DFT results

| Crystal | Space group | Theory | Result | experiment |
|---|---|---|---|---|
| matlockite-type gadolinium oxychloride | - | HSE06 | calculated direct band gap 6.09 eV | - |
| cooperite (platinum(II) sulfide) | - | HSE06 | calculated direct band gap 1.76 eV; calculated band gap in the presence of spin-orbit coupling 1.48 eV | optical gap 0.8 eV (tetragonal, B17, polycrystal), optical gap 0.8 eV (298 K) |
| MgGaF₅ | No. 15 | HSE06 | calculated direct band gap 8.13 eV | - |
| ThNiPb | No. 216 | r²SCAN | calculated direct band gap 0.58 eV | - |
| BaLaMgRuO6 | I-4 | HSE06 | calculated direct band gap 2.58 eV | - |
| double perovskite Cs₂AgInF₆ | - | HSE06 | calculated direct band gap 4.09 eV | - |
| gallium nitride | - | HSE06 | calculated direct band gap 3.20 eV; calculated band gap in the presence of spin-orbit coupling 3.19 eV | band gap 3.39 eV (bulk), band gap 3.51 eV (wurtzite, 2 K) |
| Ge₃Se₄ | No. 19 | HSE06 | calculated direct band gap 1.21 eV; calculated band gap in the presence of spin-orbit coupling 1.03 eV | - |
| germanium selenide | No. 63 | HSE06 | calculated direct band gap 1.13 eV; calculated band gap in the presence of spin-orbit coupling 0.77 eV | GeSe (Pnma): smallest direct gap 1.15 eV (single crystal, room-temperature absorption), band gap 1.0 eV (single crystal, optical absorption) |
| La2Pt2O7 | Fd-3m | HSE06 | calculated direct band gap 2.92 eV | - |
| MgAl₂Te₄ | No. 82 | r²SCAN | calculated direct band gap 2.69 eV | - |
| BaSc2Te4 | Pnma | HSE06 | calculated direct band gap 1.04 eV; calculated band gap in the presence of spin-orbit coupling 0.78 eV | - |